We ran DFT-PBEsol on CuGaS₂ (copper gallium disulfide) in #166 and found that its hole conductivity effective mass (directional harmonic mean) is 0.603 m_e, its G_VRH is 19.64 GPa, its E_VRH is 54.30 GPa, its c11 is 102.8 GPa and its c12 is 37.15 GPa. In the lab, CuGaS2 (chalcopyrite, I-42d) shows a hole mass of 0.69 m_e. We ran MACE-MPA-0 (machine-learned potential) on Mg₂PdAuAl in #15 and found that its G_VRH is 29.66 GPa, its E_VRH is 79.32 GPa, its max. Γ phonon freq. (computed cell) is 344.0 1/cm, its alloy formation enthalpy from the Immm parent compounds Mg₂Pd₂Al and Mg₂Au₂Al is -18.25 meV per atom, its VRH Poisson's ratio is 0.337 and its polycrystalline longitudinal sound velocity is 4.204 km/s. When scheelite-type barium tungstate (input structure in space group C2/c) is calculated with DFT-HSE06, the calculated E_g (direct) is 6.306 eV. We ran PET-OMat-S (machine-learned potential) on Cr3FeAl4 in P4/mmm (remark: not the ground state) and found that its mean atomic volume is 13.4 Å3/atom. When Ag₃SbSe₃ in #161 is calculated with DFT-PBEsol, the mean atomic volume is 23.2 Å3/atom. We ran r²SCAN+rVV10 on half-Heusler TaFeSb in #216 and found that its formation energy from the elements is -0.20 eV per atom. When AgRb2GaF6 in P-3m1 is calculated with DFT-HSE06, the calculated energy gap is 5.04 eV. We ran DFT-HSE06 on SrAg3AlGa in P63/mmc and found that its formation energy from the elements is -0.23 eV per atom. We ran DFT-HSE06 on Hg₃ZnS₃Se in #6 and found that its Hg–neighbour distance averaged over the 4 closest atoms is 2.582 angstrom. When Ga₂Al₂PSbAs₂ in #42 is calculated with DFT-PBEsol, the H_V (empirical estimate) is 5.968 GPa, the polycrystalline longitudinal sound velocity is 5.262 km/s, the transverse acoustic velocity v_T in polycrystalline form is 3.001 km/s and the elastic-constant Debye temperature T_D is 346.9 K. When BiInS₃ in #11 (biaxial ε_∥ = +0.8%, (010) plane) is calculated with DFT-HSE06, the calculated energy gap is 2.04 eV. As measured, BiInS3 (Pnma) has a band gap of 1.3 eV (film, 500 nm, optical absorption). When CuAlS₂ (copper aluminum sulfide) in #194 is calculated with DFT-PBEsol, the formation energy from the elements is -0.73 eV per atom. We ran r²SCAN+D3(BJ) on BiSbSTe2 in Cm (-2% uniaxial strain along [010]) and found that its calculated E_g (direct) is 0.695 eV. When Li₂LaInTe₄ in #10 is calculated with DFT-PBEsol (remark: without LO-TO splitting), the ω_max(Γ) is 273 1/cm. When V10CrMo in C2/m is calculated with DFT-PBEsol (remark: doubtful: it relaxed to a cell whose proportions differ from the given one's by over 8%), the polycrystalline longitudinal sound velocity is 6.168 km/s, the transverse acoustic velocity v_T in polycrystalline form is 2.485 km/s and the elastic-constant Debye temperature T_D is 356.7 K. We ran r²SCAN+rVV10 on tetradymite (Bi2Te2S) in R-3m (+1.12% shear strain between [1-100] and [0001]) and found that its calculated energy gap is 0.57 eV. When unstrained Bi2Te2S (R-3m) is measured, the band gap is 0.22 eV (polycrystal, from the Seebeck coefficient against temperature). We ran DFT-r2SCAN on TlNO3 in R3m (on the lattice of KNO3) and found that its calculated E_g (direct) is 3.437 eV. We ran DFT-HSE06 on LaSr2Ca3 in P4/mmm (remark: doubtful: it includes the strain energy of another functional's geometry) and found that its formation energy from the elements is 0.07 eV per atom. When MnCr₂S₄ (manganese thiochromite) in #2 is calculated with DFT-r2SCAN (remark: doubtful), the incompressibility is 73 GPa. When BaAg₂S₂ in #164 is calculated with HSE12, the max. Γ phonon freq. (computed cell) is 254.4 1/cm. We ran DFT-HSE06 on Mg₆Tl₂N in #225 and found that its mean atomic volume is 19.5 Å3/atom. When BiSbNb₂O₈ in #8 is calculated with HISS, the G_VRH is 36.03 GPa, the E_VRH is 94.74 GPa, the max. Γ phonon freq. (computed cell) is 936.5 1/cm, the VRH Poisson's ratio is 0.315, the polycrystalline longitudinal sound velocity is 4.544 km/s and the transverse acoustic velocity v_T in polycrystalline form is 2.364 km/s. We ran DFT-r2SCAN on ScInGeAl in P-1 and found that its calculated energy gap is 0.00 eV. When In₇NAs₆ in #146 is calculated with DFT-PBEsol, the incompressibility is 62 GPa. We ran SevenNet-l3i5 (machine-learned potential) on CoAl (cobalt aluminide) in #198 (remark: without LO-TO splitting) and found that its ω_max(Γ) is 376 1/cm. When CaCdOS in #186 is calculated with DFT-r2SCAN, the formation energy from the elements is -1.92 eV per atom. When RhIrNi2Al4 in Pmm2 is calculated with DFT-r2SCAN, the density is 8.559 g cm⁻³, the average nearest-neighbor distance is 2.501 angstrom, the length of lattice vector a is 2.911 angstrom, the b is 4.169 angstrom, the c is 8.321 angstrom and the mean bond length between the Rh site and its 14 nearest neighbours is 2.724 angstrom. We ran MACE-MPA-0 (machine-learned potential) on Nb2WMo in Cmm2 and found that its mean atomic volume is 17.0 Å3/atom. When cubic lithium antimonide is calculated with SevenNet-0 (machine-learned potential), the lowest optical phonon frequency at Γ (imaginary shown as negative) is 149.2 1/cm. When Ca2MgCrO6 in I4/m is calculated with M06-SX, the calculated E_g (direct) is 2.008 eV. We ran AK13 on SrFI in #129 (lattice fixed to that of BaFI) and found that its calculated energy gap is 6.31 eV. When RbIn₂BiI₆ in #146 is calculated with DFT-HSE06, the lowest optical phonon frequency at Γ (imaginary shown as negative) is 22.79 1/cm.